Q: What does r²SCAN give for TiPbCSn [P3m1]?
A: The density of states within about 0.2 eV of the Fermi level is 0.533 states/eV per atom, the spin polarisation near the Fermi level is 45.64 % and the largest spin moment on one atom is 1.649 μB.

Task: estimate the r²SCAN result for NbO6Pb2Sc [No. 25] (uniaxial [010] strain of +0.5%).
Answer: theoretical smallest direct gap 2.763 eV
When unstrained NbO6Pb2Sc (alloy, Pm-3m) is measured, the band gap is 3.2 eV (optical absorption edge).

Q: What does SCAN give for Hf2O8TiW [No. 12] (remark: doubtful)?
A: The density of states within about 0.4 eV of the Fermi level is 0.513 states/eV per atom.

Task: estimate the PBEsol result for IRbSe4 [No. 216] (remark: doubtful: it includes the strain energy of another functional's geometry).
Answer: energy of formation 0.15 eV/atom

Task: estimate the PBEsol result for tetrataenite (FeNi) (+3% (110) biaxial strain).
Answer: density of states within about 0.2 eV of the Fermi level 0.656 states/eV per atom, mean Fermi velocity 4.436 10⁵ m/s, spin polarisation near the Fermi level -30.07 %, largest spin moment on one atom 2.545 μB and mean in-plane stress, positive in tension 5.495 GPa
In the lab, unstrained Fe0.5Ni0.5 (alloy, Fm-3m) shows an ordered moment of 2.54 μB (single crystal, for Fe, 300 K, disordered, neutron scattering).

Task: estimate the Tersoff (force field) result for Ge7Si [No. 25] (-3% (100) biaxial strain) (remark: without LO-TO splitting).
Answer: top optical phonon 452 cm-1

Q: What does r²SCAN give for BaF4Zn [No. 36]?
A: The lattice constant a is 4.212 Å, the lattice constant b is 14.50 Å, the lattice constant c is 5.822 Å, the density is 5.206 g/cm³ and the mean distance to the nearest neighbour is 2.107 Å.
In the lab, it shows a = 4.191, b = 14.513, c = 5.836 Å (10 K, diffraction, on the paper's own axes).

Q: What does LDA give for ThSi2 [I4/mmm]?
A: The volume is 19.6 Å³/atom.
As measured, ThSi2 (P6/mmm) has a volume of 20.38 Å³/atom (diffraction).

Q: What does PBEsol give for Al2Co2Cu3 [No. 160] (-0.5% (0001) biaxial strain)?
A: The strain normal to the (0001) plane is 0.291 %.

Q: What does SevenNet-l3i5+D3(BJ) (machine-learned potential) give for AsNa3Se3 [No. 161]?
A: The elastic constant C44 is 10.84 GPa, the Poisson's ratio (Hill average) is 0.321, the longitudinal speed of sound in a polycrystal is 3.192 km/s, the transverse speed of sound in a polycrystal is 1.639 km/s and the elastic Debye temperature is 189.8 K.

Task: estimate the PBE result for SSeTeZn3 [No. 156] ((0001) in-plane biaxial strain of +1.5%, no out-of-plane cell relaxation).
Answer: mean distance to the nearest neighbour 2.476 Å, shortest distance from Zn to its first shell of neighbours 2.359 Å and longest distance from Zn to its first shell of neighbours 2.676 Å

Q: What does PET-OMat-S (machine-learned potential) give for Bi2CrMnYb [No. 156] ((0001) in-plane biaxial strain of +3%, no out-of-plane cell relaxation) (remark: doubtful: it relaxed to a cell whose proportions differ from the given one's by over 8%)?
A: The energy relative to the unstrained cell is 14.55 meV/atom and the mean in-plane stress, positive in tension is 2.794 GPa.